Calculated properties

Task: estimate the LDA result for AlBAs2 (space group Pmma).
Answer: energy of formation 0.41 eV/atom

Q: What does r2SCAN give for WS3 (space group Pm-3m) (remark: doubtful: it includes the strain energy of another functional's geometry)?
A: The energy relative to the P6/mmm structure is 47.91 meV/atom.

Q: What does LDA give for AuGa2 (space group Fm-3m)?
A: The density of states within about 0.2 eV of the Fermi level is 0.298 states/eV per atom, the shear modulus (Hill average) is 19.67 GPa, the Young's modulus (Hill average) is 55.25 GPa, the elastic constant C11 is 111.9 GPa, the elastic constant C12 is 88.76 GPa and the elastic constant C44 is 28.05 GPa.

Task: estimate the PET-OMat-S (machine-learned potential) result for hexagonal PdNi2 (space group P6_3/mmc).
Answer: elastic constant C11 198.6 GPa, elastic constant C12 260.4 GPa, elastic constant C13 74.80 GPa, elastic constant C33 356.0 GPa and elastic constant C44 11.93 GPa

Q: What does PBE+D3(BJ) give for AlF3 (space group Pm-3m) (+1.5% biaxial strain in the (111) plane)?
A: The lowest optical phonon at the zone centre (negative if imaginary) is 209.7 cm⁻¹, the mean electronic relative permittivity is 1.895, the long-wavelength refractive index (mean over directions) is 1.377 and the birefringence (extraordinary less ordinary index) is -0.005.
In experiments on unstrained AlF3 (R-3c), the refractive index is 1.38 (average index).

Task: estimate the PET-MAD-S 1.6 (machine-learned potential) result for a sheet of MoS2 (molybdenum disulphide) (under an in-plane biaxial strain of +3%).
Answer: energy relative to the unstrained cell 26.34 meV/atom and mean in-plane stress, positive in tension 4.387 N/m

Task: estimate the PBE result for MgHgZn3Se5 (space group R3m).
Answer: mean electron mass 0.06 m_e

Q: What does MACE-MPA-0 (machine-learned potential) give for orthorhombic ordered Zr0.25Ti0.75O2 (space group C222) (uniaxially strained by +2% along [001])?
A: The volume is 12.7 Å³/atom.

Q: What does PET-OMAD-S (machine-learned potential) give for rhombohedral Ti3Ni4 (space group R-3)?
A: The volume is 12.7 Å³/atom.
Measurements on it find a volume of 13.23 Å³/atom (diffraction).

Q: What does LDA give for monoclinic Cr3MnSe4 (space group P2/m) (remark: not the ground state)?
A: The density of states within about 0.2 eV of the Fermi level is 0.778 states/eV per atom, the spin polarisation near the Fermi level is 15.50 % and the largest spin moment on one atom is 3.469 μB.

Task: estimate the PBE result for tetragonal TaVSe5 (space group I4mm) (P = 1.5 GPa).
Answer: calculated band gap 0.00 eV

Q: What does PBEsol give for cubic K3MoF6 (potassium hexafluoromolybdate(III)) (space group Fm-3m) (P = 15 GPa)?
A: The calculated band gap is 1.58 eV.

Q: What does PBE give for orthorhombic TaNbSe5 (space group Amm2)?
A: The density of states within about 0.2 eV of the Fermi level is 0.585 states/eV per atom.

Q: What does PBEsol give for trigonal Gd2O2Se (gadolinium oxyselenide) (space group P-3m1) (remark: without LO-TO splitting)?
A: The top optical phonon is 429 cm-1.

Q: What does TPSS give for trigonal InAl2Sb2As (space group P3m1)?
A: The energy of formation is -0.16 eV/atom.

Task: estimate the PBE result for hexagonal LaNiSnH2 (space group P6_3/mmc) (uniaxially strained by +1.5% along [0001]).
Answer: density of states within about 0.2 eV of the Fermi level 0.392 states/eV per atom, energy relative to the unstrained cell 0.975 meV/atom and uniaxial stress, positive in tension 1.266 GPa